{"formula": "LaAc₃O₃(O₂)₃", "sg": "No. 12", "case": "spin-paired calculation", "xc": "HSE06", "calculated band gap [eV]": 5.03}
{"formula": "(101̄1)-oriented Ca₄ThGe₃ surface", "sg": "No. 162", "xc": "r2SCAN", "work function [eV]": 3.08}
{"formula": "Pr₃Pt₃Sb₄", "sg": "No. 220", "xc": "r2SCAN", "remark": "4f moments left out", "net magnetic moment [μB per atom]": 0.00}
{"formula": "TiTa₂S₆", "sg": "No. 193", "xc": "r2SCAN", "shear modulus [GPa]": 24, "Young's modulus [GPa]": 60}
{"formula": "SrPbCu₁₆Be₇Si₇Te₃₂", "sg": "No. 111", "xc": "HSEsol", "volume [Å³ per atom]": 25.6}
{"formula": "Ni5PdAl2", "sg": "P4/mmm", "xc": "r2SCAN", "volume [Å³ per atom]": 11.6}
{"formula": "Zr₃Pb₂N₂", "sg": "No. 166", "xc": "r2SCAN", "density [g/cm³]": 8.94, "cohesive energy [eV/atom]": 5.73, "states at Fermi level [per eV per atom]": 0.612}
{"formula": "ordered In₂Se₁.₅S₁.₅", "sg": "No. 119", "xc": "r²SCAN+rVV10", "calculated band gap [eV]": 1.19}
{"formula": "Ba3B14", "sg": "P4/mmm", "xc": "r²SCAN+rVV10", "volume [Å³ per atom]": 12.7}
{"formula": "Sr₁₆YHf₇O₃₂", "sg": "No. 6", "xc": "PBE0", "remark": "the magnetic order is undecided", "largest atomic moment [μB]": 0.59, "magnetisation [T]": 0.01}
{"formula": "HfTaMoPb", "sg": "No. 12", "xc": "r2SCAN", "volume [Å³ per atom]": 21.3}
{"formula": "(101̄0)-oriented YThCu₆Be₄ surface", "sg": "No. 191", "xc": "r2SCAN", "surface energy [J/m²]": 1.66}
{"formula": "Zn₂GaTaN₄", "sg": "No. 61", "xc": "r2SCAN", "bulk modulus [GPa]": 167}
{"formula": "RbK₂Rh₉In₃Sn₈", "sg": "No. 187", "xc": "r²SCAN+rVV10", "calculated band gap [eV]": 0.00}
{"formula": "PaP2", "sg": "P4/nmm", "xc": "r2SCAN", "formation energy [eV per atom]": -1.16}
{"formula": "CsAgI₂", "sg": "No. 54", "xc": "r²SCAN+rVV10", "bulk modulus [GPa]": 15}
{"formula": "SrMgSiO₄", "sg": "No. 62", "xc": "an estimate of Ce³⁺'s light (r²SCAN+U ΔSCF and a learned potential's force constants, scaled to measurement)", "estimated energy of Ce³⁺'s 5d-4f emission [eV]": 3.12}
{"formula": "Mn₂Co₃Ni", "sg": "No. 65", "xc": "r2SCAN", "density [g/cm³]": 8.24, "energy above competing phases [meV/atom]": 123, "cohesive energy [eV/atom]": 4.27, "states at Fermi level [per eV per atom]": 0.86}
{"formula": "Na2Cu2MgZnTe4", "sg": "Pm", "xc": "DD-r²SCANH with spin-orbit coupling", "calculated band gap [eV]": 1.64}
{"formula": "V₂Mn", "sg": "No. 164", "xc": "r2SCAN", "largest atomic moment [μB]": 2.23, "magnetisation [T]": 0.00, "size of the spin polarisation at Fermi level [%]": 0.00}
{"formula": "FeAl", "sg": "R-3m", "case": "(10-10) surface", "xc": "r2SCAN", "surface energy [J/m²]": 2.01}
{"formula": "ordered Ba₀.₅Ca₀.₅Sn", "sg": "No. 11", "xc": "r2SCAN", "density [g/cm³]": 4.92, "energy above competing phases [meV/atom]": 23, "cohesive energy [eV/atom]": 3.44, "states at Fermi level [per eV per atom]": 0.39}
{"formula": "Mg₄MnRh₆P₆", "sg": "No. 229", "xc": "PBEsol", "largest atomic moment [μB]": 0.85, "magnetisation [T]": 0.03, "size of the spin polarisation at Fermi level [%]": 32, "lead of parallel spins over the best other order [meV per magnetic atom]": 7}
{"formula": "CdInF3", "sg": "Pnma", "xc": "r²SCAN+rVV10", "formation energy [eV per atom]": -2.19}